With WC, we obtain for an atomically thin sheet of Mo3Se2STe3 (remark: doubtful) an ionization potential of 5.33 eV.
Calculations on Fe2W2Ni in Cmmm, orthorhombic with PET-OMat-S (machine-learned potential) yield a volume per atom of 12.8 A^3/atom.
With DFT-PBE, we obtain for the (1 1 0) surface plane of lanthanum orthotantalate in C2/m, monoclinic (7.7 Å thick layer) a computed direct gap Eg,dir of 4.236 eV.
With PET-OMat-S+D3(BJ) (machine-learned potential), we obtain for Ga8Te2SeS5 in P3m1 a formation energy from the elements of -0.55 eV/atom.
Calculations on the (0 0 1) surface plane of cobalt metal in Fm-3m, cubic (19.3 Å thick layer) with vdW-DF-cx yield a magnetization M of 1.61 μ_B/atom.
When Mo2N (I41/amd) is measured, the volume is 11.76 Å³/atom (diffraction). Calculations on dimolybdenum nitride in R-3m, rhombohedral with DFT (LDA) yield a volume per atom of 11.5 A^3/atom.
Calculations on neutral V_{In} in In2GaAs3 in Cm, monoclinic (cell size N_atoms = 30) with DFT-r2SCAN (remark: doubtful: the moment doesn't fit the electron count, so bands are partly filled on this k-mesh) yield a computed gap between the highest occupied and lowest unoccupied levels of 0.000 eV.
With WC, we obtain for the (0 1 0) surface plane of Ba2LaNbO6 in C2/m, monoclinic (6.1 Å thick layer) (remark: doubtful: it includes the strain energy of another functional's geometry) an E_surf of 0.98 J m⁻².
Calculations on an atomically thin sheet of W2S3Se in Pm, monoclinic (1 monolayer) with r2SCAN+D3(BJ) yield an electron effective mass of 0.31 mₑ.
With DFT-PBE, we obtain for a (10-10) thin film of AuCdSn2 (approximately 12 Å thick, indexed in the ordered unit cell, with Ge on the outermost Sn sites) an E_vac − EF of 4.25 eV.
Calculations on the (0001) surface plane of Mg2Pt3O8 in R-3m, rhombohedral (4.8 Å thick layer) with DFT-PBEsol yield an EA of 2.78 eV.
Calculations on BaTaO3 in R-3m, rhombohedral (biaxially strained by -2% in the (111) plane) with DFT-r2SCAN yield a N(E) within ~0.4 eV of EF of 0.225 states/eV per atom.
With AM05, we obtain for Pd6SiGe2 in P3, trigonal a formation energy from the elements of -0.65 eV/atom.
Calculations on LaSbTe in P4/nmm, tetragonal with DFT-PBEsol (remark: doubtful) yield a N(E) within ~0.2 eV of EF of 0.217 states/eV per atom.
Calculations on Mg4ZnS3Se2 in Cm, monoclinic with DFT-PBEsol yield a volume per atom of 23.1 A^3/atom.
With PBE+D3(BJ), we obtain for BiSbTe3 in P2/m, monoclinic a volume per atom of 32.5 A^3/atom.
Calculations on A15 Mo3Os in Pm-3n with r2SCAN+D3(BJ)-ATM yield a N(E) within ~0.4 eV of EF of 0.912 states/eV per atom.
With MACE-MPA-0 (machine-learned potential), we obtain for Au5CuSn6 in P-3m1 (remark: without LO-TO splitting) a maximum zone-center phonon frequency (no LO-TO splitting) of 186 cm-1.
Calculations on ScGaAl6N8 in F-43m, cubic with AM05 (remark: doubtful) yield a reciprocal of the direction-averaged inverse hole effective mass of 3.040 mₑ.
Calculations on LiSc2Pt in Fm-3m, cubic with DFT-PBEsol yield a N(E) within ~0.2 eV of EF of 0.739 states/eV per atom and a ⟨vF⟩ of 2.280 10⁵ m/s.
With DFT-PBEsol, we obtain for neutral V_{In} (next to 4 P) in In3P2As in I-4m2, tetragonal (cell size N_atoms = 30) a mean outward relaxation of the nearest neighbours around the defect of -0.226 Å and a largest displacement of a host atom of 0.227 Å.
Calculations on Pt_{Pd} in ThCr2Si2-type BaPd2As2 (1/10 substitution) with PET-OMat-S (machine-learned potential) yield a ΔE_sub of 0.14 eV.
With DFT-r2SCAN, we obtain for neutral Si_{Ge} (next to 1 Ge and 3 Si) in Ge3Si5 in Cmm2, orthorhombic (cell size N_atoms = 32) a mean outward relaxation of the nearest neighbours around the defect of -0.036 Å and a largest displacement of a host atom of 0.037 Å.
Calculations on the (10-10) surface plane of ZrTiN2 in R-3m, rhombohedral (4.5 Å thick layer) with DFT-PBE yield a mean distance to the closest neighbouring atom of 2.003 Å, a slab thickness d between the centres of the outermost atoms of 3.419 Å and a shortest interatomic contact of 1.899 Å.
Calculations on InGa3Se3S in P3m1 with PBE+D3(BJ) yield a length of lattice vector a of 3.784 Å and a c lattice constant of 16.03 Å.
With PBE0@PBE, we obtain for GaAlAsSb in R3m, rhombohedral a computed VBM–CBM gap of 1.78 eV.
With HSE06@PBE, we obtain for SnC2Si9 in P3 a computed VBM–CBM gap of 1.20 eV.
Calculations on TiMoSi2 in Pmn21, orthorhombic with SevenNet-l3i5 (machine-learned potential) yield a shear modulus (VRH average) of 62.94 GPa and a polycrystalline Young's modulus (Hill) of 168.0 GPa.
With r2SCAN+D3(BJ)-ATM, we obtain for Zr3TaC4 in Pm-3m, cubic a volume per atom of 12.4 A^3/atom.
Experiment gives HgTe (F-43m) a volume of 33.50 Å³/atom (diffraction). Calculations on wurtzite mercury(II) telluride in P63mc, hexagonal with DFT-PBE yield a volume per atom of 37.5 A^3/atom.
With PET-MAD-S 1.6 (machine-learned potential), we obtain for Ti2WGe6 in C222, orthorhombic a lowest ω_opt(Γ) (< 0 if imaginary) of 111.9 cm-1.
With vdW-DF2, we obtain for the (11-20) surface of CdMnTe2 in R3m (6.9 Å film) (remark: not the ground state) an EA of 4.57 eV.